DFT results

Crystal, Symmetry, expt., Method, Cell volume per atom [Å3/atom]
monoclinic Ir₂SbAsS₂, "P2₁, #4", -, DFT-HSE06, 17.3
tetragonal CsAuO, "I4/mmm, #139", volume = 26.54 Å³/atom (diffraction), MACE-MPA-0 (machine-learned potential), 28.5
monoclinic Ca₃MgB₁₆, "Pm, #6", -, DFT-r2SCAN, 9.6
CaPt2GeSi, P4/nmm, -, DFT-r2SCAN, 18.1
orthorhombic HfZr₃N₄O₂, "Amm2, #38", -, DFT-r2SCAN, 17.7
Rh4Ni3Ge, I4/mmm, -, MACE-MPA-0 (machine-learned potential), 13.0
HfTiNi8, P4/m, -, vdW-DF3-opt2, 11.8
monoclinic CuAg₃Bi₂O₆, "Pc, #7", -, DFT-r2SCAN, 14.8
triclinic Lu₄Hf₃O₁₂, "P1̄, #2", -, DFT-r2SCAN, 12.6
monoclinic BaAs₃, "P2₁/c, #14", -, r2SCAN+D3(BJ)-ATM, 28.6
orthorhombic TaMoS₄, "Pmma, #51", -, DFT (LDA), 17.5
tetragonal SrAg₂Bi₂, "P4/nmm, #129", -, DFT-r2SCAN, 28.4
orthorhombic YC₂ (yttrium dicarbide), "Fmmm, #69", YC2 (I4/mmm): volume = 13.95 Å³/atom (diffraction), rMS-RPBEl, 14.1
orthorhombic Ni₅Si, "Pmmn, #59", -, MACE-MPA-0 (machine-learned potential), 10.8
monoclinic Sr₆TeSe₂I₆, "C2/m, #12", -, HSE06+D3, 40.7
orthorhombic SrMgPd₂Hg, "F222, #22", -, DFT-r2SCAN, 22.3
monoclinic Zr₄I₈BrCl₃, "Cm, #8", -, HSE06+D3, 38.4
cubic HfZr₃Pd₄Cu₄In₄, "P4̄3m, #215", -, PET-MAD-S 1.6 (machine-learned potential), 17.0
LiPtPd2, Cmmm, -, PET-OMAD-S (machine-learned potential), 13.9
tetragonal Cd₄ZnS₄Te, "I4̄m2, #119", -, PET-OMat-S (machine-learned potential), 26.7
monoclinic Mg₂CdO₃, "Cc, #9", -, MACE-MPA-0 (machine-learned potential), 13.6
cubic TiRuAl₂, "F4̄3m, #216", -, MACE-MPA-0+D3(BJ) (machine-learned potential), 14.3
tetragonal FePt₂Ga, "I4/mmm, #139", -, MACE-MPA-0 (machine-learned potential), 14.6
monoclinic Ga₅P₂As₂Sb, "Cm, #8", -, DFT-r2SCAN, 22.8